Computed values

1. Cd4Ga2O7 (space group P63/mmc): GGA-PBEsol volume 13.7 Å³/atom
2. V2TaNbO8 (space group C2/m): DFT-LDA volume 10.6 Å³/atom
3. SnGe (space group I-4m2): GGA-PBEsol volume 22.6 Å³/atom
4. SnSiO4 (space group Cc): r2SCAN meta-GGA volume 16.3 Å³/atom
5. LiBiTi2O6 (space group P4/mmm): GGA-PBE volume 11.7 Å³/atom
6. Cs3Rb3O2Br2 (space group Fmmm): GGA-PBE volume 37.8 Å³/atom
7. K2In2IClBr2 (space group P4mm): PET-OMat-S (machine-learned potential) volume 35.9 Å³/atom
8. Mg2CdZn2O5 (space group R3m), uniaxial [11-20] strain of +2%: GGA-PBE volume 13.2 Å³/atom
9. Y3SiN4Br (space group P-43m): PET-MAD-S 1.6 (machine-learned potential) volume 16.1 Å³/atom
10. BaFeCoAs2 (space group I-4m2), -1.2% equibiaxial strain in (100): GGA-PBE volume 19.5 Å³/atom
11. Cs2LiYCl6 (CLYC) (space group Fm-3m), under 4 GPa: GGA-PBEsol volume 24.6 Å³/atom; vs experiment: Cs2LiYCl6 (Fm-3m) at ambient pressure: volume = 28.82 Å³/atom (diffraction)
12. Ba2TaRuO6 (space group P4/mmm): MACE-MPA-0 (machine-learned potential) volume 14.0 Å³/atom
13. Ge8SSe3Te4 (space group Pm), +0.8% uniaxial strain along [010]: rev-vdW-DF2 volume 25.8 Å³/atom
14. ScSbSe2Te (space group R3m): PBE+D3(BJ) volume 26.2 Å³/atom
15. Cr2OSe (space group P-4m2), ferromagnetic (110) sheets with alternating magnetization: DFT-LDA volume 14.6 Å³/atom
16. Sc4AlGaN6 (space group C2): r2SCAN meta-GGA volume 10.6 Å³/atom
17. DyFe2SiC (space group Cmcm): GGA-PBE volume 13.2 Å³/atom
18. CuO (cupric oxide) (space group P42/mmc), uniaxial [110] strain of -1%: r2SCAN meta-GGA volume 10.7 Å³/atom; vs experiment: unstrained CuO (C2/c): volume = 10.13 Å³/atom (diffraction)
19. Ca2GaTaO6 (space group I4/m): SevenNet-l3i5+D3(BJ) (machine-learned potential) volume 11.7 Å³/atom
20. Si5C3 (space group P-43m): PBEsol+D3 volume 12.5 Å³/atom
21. Si2GeC (space group Cm), uniaxial [010] strain of +2%: GGA-PBEsol volume 15.2 Å³/atom
22. Cu3CrMn2O6 (space group C2/m): PBE+U volume 11.9 Å³/atom
23. L12 MnPt3: optB88-vdW volume 15.2 Å³/atom; vs experiment: volume = 14.83 Å³/atom (diffraction)
24. NaAg2VF6 (space group P21/c): PBE+U volume 14.2 Å³/atom